crystal  symmetry  case  method  volume per atom [Å³ per atom]  measured
CsZn4As3  P4/mmm  -  HSE06  23.7  volume 23.08 Å³/atom (200 K, diffraction)
Cd3BeSSe3  P3m1  -  PBEsol  24.6  -
Co4Ga  I4/m  -2.4% biaxial strain in the (001) plane  PBEsol  10.6  -
AlGa4PAs4  R3m  -  PBEsol  22.2  -
BaCaZn2Sn2  Imm2  at 2 GPa  r2SCAN  27.4  -
MoPd9Au2  I4/mmm  -  r2SCAN  15.4  -
Be8CoIrAl2  P-4m2  +0.5% uniaxial strain along [100]  PET-OMAD-S (machine-learned potential)  9.1  -
PdCu2Ag  P4/mmm  -  EAM (force field)  14.1  -
PbZn5S4Te2  R3  -  HSE06  25.0  -
Rb2SeCl6  Fm-3m  -  PET-MAD-S 1.6 (machine-learned potential)  28.4  volume 27.59 Å³/atom (diffraction)
TiAl3-type TaPd3  -  under an applied pressure of 5 GPa  PBEsol  14.6  TaPd3 (I4/mmm) at ambient pressure: volume 15.01 Å³/atom (diffraction)
Ca3Fe2O5Br2  I4/mmm  -  MACE-MPA-0 (machine-learned potential)  16.5  -
YFeSi  Pnma  -  PET-OMat-S (machine-learned potential)  16.7  -
IBr3  P-1  at 1 GPa  rev-vdW-DF2  31.9  -
K2Au2HfTe4  C222  -  r2SCAN  32.4  -
CdSn2Se3  I4/mmm  -  r2SCAN  26.1  -
Ba3SrMg2Si4O14  Cm  -  PBEsol  14.9  -
Ni3Sb4  C2/m  -  r2SCAN  18.6  -
CoCu  C2  -  PBEsol  10.9  -
SiN2  Pa-3  under uniaxial strain of +1.2% in the [001] direction  r2SCAN  7.4  -
BaBiO3  Pm-3m  at 2 GPa  LDA  15.8  BaBiO3 (C2/m) at ambient pressure: volume 16.51 Å³/atom (diffraction)
Sc2TaCo2  Cmmm  -  HSE06  17.1  -
BeSe2  P63/mmc  at 2 GPa  r2SCAN  18.6  -
V6Cr2Mo3In  Immm  at 6 GPa  r2SCAN  13.6  -
KCa2BiO5  Immm  -  r2SCAN  15.4  -
V3Mo3Si2  R32  -  HSE06  13.4  -
AlPt2Cu5  C2/m  -  EAM (force field)  12.4  -
AgAu3O4  P-1  P-1 atomic arrangement with 43% mixed pairs  PBEsol  15.4  -
C6H4BrNO  P2_1/c  under an applied pressure of 6 GPa  rVV10  9.5  C6H4BrNO (P21/c) at ambient pressure: volume 12.52 Å³/atom (290 K, diffraction)
WNi7  Fm-3m  under uniaxial strain of +0.8% in the [111] direction  PBEsol  11.0  -
TaIr2In  P4/mmm  -  PBEsol  16.4  -
LaTaO4  Pbca  -1.2% (001) biaxial strain  HSE06  13.7  unstrained LaTaO4 (Pbca): volume 13.66 Å³/atom (diffraction)